DFT results

CaGeO3 [C2/c], (001) slab, thickness t = 8.0 Å | GGA-PBEsol | ionization potential: 5.8 eV
ordered ZnS0.75Se0.25 [P6_3mc], substitutional bromine impurity at the selenium site (BrSe), 1/6 substitution | PET-OMat-S (machine-learned potential) | substitution energy: 0.6 eV
BaPdSn [P2_13] | GGA-PBEsol (remark: without LO-TO splitting) | highest zone-center phonon frequency: 213 cm⁻¹
B3Fe7 [P6_3mc], neutral iron monovacancy (VFe) (site 1 of 3), periodic cell with 40 atoms | GGA-PBEsol | density of states within about 0.4 eV of the Fermi level: 0.901 states/eV per atom | spin polarisation near the Fermi level: -9.56 % | net spin moment of the cell: 45.66 μB | largest spin moment on one atom: 1.924 μB
As2In3P [P3m1], neutral indium monovacancy (VIn) (site 6 of 6), periodic cell with 48 atoms | r²SCAN+rVV10 (remark: doubtful: the moment doesn't fit the electron count, so bands are partly filled on this k-mesh) | net spin moment of the cell: 0.556 μB | largest spin moment on one atom: 0.123 μB
F6K2NaZn [I4/m], substitutional strontium impurity at the potassium site (SrK), 1/6 substitution | r²SCAN | density of states within about 0.4 eV of the Fermi level: 0.501 states/eV per atom
CaNi2O5 [Pmmn], (100) surface, 8.9 Å film | r²SCAN+rVV10 | ionization potential: 4.5 eV
CsRbH2Br4 [I422] | r²SCAN (remark: doubtful) | hole mass (harmonic mean over directions): 1.230 m_e
Ba2F2LiNaTe2 [P-4m2] | r²SCAN | volume: 26 Å³ per atom
KTaO3 [R-3], (11-20) surface, 8.1 Å film | HSE | surface energy: 0.5 J/m²
BrClO2Sc2 [Pmm2], two-dimensional structure, 2-layer | HSE06+D3 | cleavage energy: 0.2 J/m²
AgCuAu2Sn2 [Cmme], (110) surface, 10.6 Å film | GGA-PBEsol | surface energy: 0.7 J/m²
Mg2ZnO3, (001) film, about 13 Å thick ({100} on the underlying cubic axes), with Cd for the outermost Zn | r²SCAN | theoretical smallest direct gap: 1.919 eV
In2LaPd [Cmcm], (001) slab, thickness t = 18.7 Å | GGA-PBEsol | work function: 3.9 eV
HfS2Se2V [Pm] | PET-OMat-S (machine-learned potential) (remark: doubtful: it includes the strain energy of another functional's geometry) | formation energy: -1.1 eV per atom
Ge2PbSr2 [Cmmm], neutral lead monovacancy (VPb), 30-site supercell, all Δμ = 0 relative to the elemental phases | MACE-MPA-0 (machine-learned potential) | formation energy: 0.6 eV
GaIY [P-3m1], two-dimensional structure, 1 ML | rSCAN | work function: 4.2 eV
Si6Ta5Ti5 [Amm2], neutral titanium antisite on the tantalum site (TiTa) (next to 5 Si, 4 Ta and 6 Ti), periodic cell with 32 atoms | r²SCAN+SOC | density of states within about 0.4 eV of the Fermi level: 0.679 states/eV per atom
OScTi [P4/nmm], (110) slab, thickness t = 4.4 Å | DFT-LDA | work function: 2.7 eV
RhCr3S6 [R-3], Sn substituting for Cr (site 2 of 2), 1 in 9 | HSE12s | net spin moment of the cell: 5 μB | largest spin moment on one atom: 3.245 μB
SSeSn [F-43m], (001) slab, thickness t = 10.6 Å | WC | theoretical band gap: 0.4 eV [measured: SSeSn (alloy, P-3m1): band gap = 1.59 eV (nanostructure, diffuse reflectance)]
CoV7 [Im-3m], substitutional molybdenum impurity at the vanadium site (Mo_V) (next to 8 V), 1/28 substitution | DFT-LDA (remark: doubtful: it includes the strain energy of another functional's geometry) | substitution energy: -0.2 eV
As5In6N [P3m1], neutral arsenic antisite on the indium site (AsIn) (site 6 of 6), 36-site supercell, all Δμ = 0 relative to the elemental phases | DFT-LDA (remark: doubtful: it includes the strain energy of another functional's geometry) | formation energy: 1.4 eV
AgC2K [P4/mmm], (110) slab, thickness t = 14.9 Å | r²SCAN | surface energy: 0.2 J/m²